Within r2SCAN+D3(BJ), vacancy-ordered double perovskite Rb2SnCl6 in Fm-3m is found to have a calculated energy band gap of 2.98 eV. Measurements on it find an optical gap of 4.42 eV (powder, diffuse reflectance).
Within HSE12s+SOC, ordered AlP0.4Sb0.2As0.4 in C2, No. 5 is found to have a calculated energy band gap of 1.83 eV.
In3Ga2AlAs6 in C222, No. 21 was studied in evGW0@r2SCAN, where its calculated energy band gap equals 0.97 eV.
ScO2 in P-1, No. 2 (ε = +3% along [001], all other strain components zero) was studied in r2SCAN+D3(BJ), where its calculated energy band gap equals 0.00 eV.